Simulation summary

CuAlGe2As4 (I-4); r²SCAN; cell volume per atom: 22.1 Å3/atom
Ba2HfSnO6 (Fm-3m); r2SCAN with independent particles and HSE06's gap, at long wavelengths; Δn(ω→0) in the IPA: 0.000; zero-frequency IPA refractive index n(0): 1.99
SrTl (Pm-3m); r²SCAN; cell volume per atom: 33.6 Å3/atom; vs lab value: volume 32.92 Å³/atom (diffraction)
tetragonal BiOI; HSE; theoretical smallest direct band-gap energy E_g,dir: 2.63 eV; vs lab value: smallest direct gap 1.94 eV (298 K, optical absorption)
YCd5 (P6/mmm), element: Y; PET-MAD, harmonic, on a structure that the potential relaxed and DFT didn't; wavenumber of the lowest-lying q = 0 optical phonon computed with an ML potential (negative for an unstable mode): -29 cm^-1; highest zone-centre mode wavenumber from an ML force field neglecting LO/TO splitting: 195 cm^-1; lowest cell-doubling zone-boundary phonon frequency (MLIP, imaginary modes shown as negative): -38 cm^-1; wavenumber of the largest imaginary mode from a machine-learned force field (written as negative, 0 if absent): -38 cm^-1; highest phonon frequency from a machine-learned interatomic potential: 215 cm^-1
Au3NbTe4 (P-43m); r²SCAN; total magnetic moment per atom: 0.00 μ_B/atom
Ho2CrO6 (I41/acd); HSE (remark: 4f levels left out); theoretical smallest direct band-gap energy E_g,dir: 2.74 eV
CuHS (P-3m1); r2SCAN+D4; closest approach in energy of the top valence band to the next lower band around the VBM: 0.00 eV; effective hole mass m_h* along the direction of smallest mass: 0.51 mₑ; m_h* along the heaviest direction: 3.97 mₑ; energy separation between the highest and second-highest valence bands at the VBM k-point: 0.00 eV; mean conduction-band effective mass parallel to the layers: 0.20 mₑ
rock-salt ZnTe (Fm-3m); r2SCAN+rVV10; lowest plasma energy ħω_p over all polarisations: 4.88 eV; solar absorptivity of a planar surface: 53 %; plasmonic FOM (−Re ε/Im ε) at 633 nm: 0.00; power reflection coefficient at 633 nm: 37 %; T_vis (daylight, 10 nm thick film): 32 %; polarised reflectance contrast ΔR at 633 nm: 0 points
NaB2N2 (P21); r2SCAN+rVV10; total magnetic moment per atom: 0.00 μ_B/atom
Ni11P5 (P1); PET-OMAD, quasi-harmonic to first order (on a structure that the potential relaxed and DFT didn't); average linear thermal expansion coefficient at 300 K (machine-learning potential): 9.6 ppm/°C; mean α_L (ML potential, 300–1000 K): 10.4 ppm/°C; mean Grüneisen constant at 300 K using a machine-learned force field: 1.60
Tl3TaS4 (I-43m); r2SCAN+rVV10; formation energy per atom: -0.79 eV per atom
Li2HgSeI2 (Cmc21); r2SCAN+rVV10; total magnetic moment per atom: 0.00 μ_B/atom
Fr2Ba2AsP (P4mm), element: Ba; r2SCAN+rVV10, harmonic; frequency ω of the softest q = 0 optical phonon (r2SCAN with a dispersion correction, imaginary values given as negative): 24 cm^-1; r2SCAN maximum zone-center phonon frequency without the nonanalytic correction: 186 cm^-1; minimum r2SCAN phonon frequency at cell-doubling zone-boundary points (negative if imaginary): 6 cm^-1; largest imaginary phonon frequency (r2SCAN, given as negative, 0 if none): 0 cm^-1; ω_max (r2SCAN): 212 cm^-1; mode-averaged phonon frequency ω_avg from the r2SCAN meta-GGA: 83 cm^-1
TiTcB4 (Immm); derived from VASP (r2SCAN) and from harmonic phonons (PBEsol); harmonic volumetric specific heat at 298 K calculated with PBEsol: 3.09 MJ/(m³·K)
KCd(CO3)F (P-6c2); r²SCAN; volumetric mass density: 3.78 g/cm^3; E_hull (compound itself excluded from the hull): -23 meV atom⁻¹; cohesive energy E_c: 4.64 eV per atom
Bi2O3 (P-421c); r2SCAN+rVV10; total magnetic moment per atom: 0.00 μ_B/atom
Ba2PbZrO6 (P4/nbm); r²SCAN; total magnetic moment per atom: 0.00 μ_B/atom
hexagonal LiZnSb (P63mc); a calculation of effective masses (r2SCAN on HSE06's structure, without spin-orbit coupling); effective hole mass m_h* along the direction of smallest mass: 0.08 mₑ; m_h* along the heaviest direction: 0.73 mₑ; energy separation between the highest and second-highest valence bands at the VBM k-point: 0.18 eV; smallest splitting between the lowest and next conduction bands near the conduction band minimum: 0.45 eV; closest approach in energy of the top valence band to the next lower band around the VBM: 0.09 eV; r2SCAN mean effective mass m* of the heavier carrier type: 0.21 mₑ
BaMgSn (P4/nmm); r²SCAN; volumetric mass density: 4.67 g/cm^3; cohesive energy E_c: 3.03 eV per atom; density of states at the Fermi energy: 0.09 per eV per atom
CaIrGeH (P4/nmm); r²SCAN; total magnetic moment per atom: 0.00 μ_B/atom
HfBF (P-3m1); r2SCAN+rVV10; volumetric mass density: 9.96 g/cm^3; E_hull (compound itself excluded from the hull): 177 meV atom⁻¹; cohesive energy E_c: 6.71 eV per atom; density of states at the Fermi energy: 0.15 per eV per atom
MgNb2O4 (Pmma); r²SCAN; cell volume per atom: 11.1 Å3/atom
AuCN (P6mm); HSE06 with spin-orbit coupling; difference between the minimum direct gap and the fundamental gap (HSE06+SOC): 0.33 eV; valley splitting Δ_v of the valence band edge at the HSE06 level: 0.000 meV